AlAsSiS (P3m1), -0.5% biaxial strain in the (0001) plane by rMGGAC -> energy at which optical absorption first reaches 10 per micrometre 3.193 eV, power reflection coefficient at 589 nm 22.56 %, n at 589 nm 2.809, imaginary refractive index (589 nm) 0.000, n at 193 nm 2.099, imaginary refractive index (193 nm) 1.770
beta-InSe (P63/mmc), +2% uniaxial strain along [0001] by LDA (remark: without LO-TO splitting) -> ω_max(Γ) 236 cm^-1 [lab value: unstrained InSe (P63/mmc): highest zone-centre phonon = 227 cm⁻¹ (micro-Raman at room temperature)]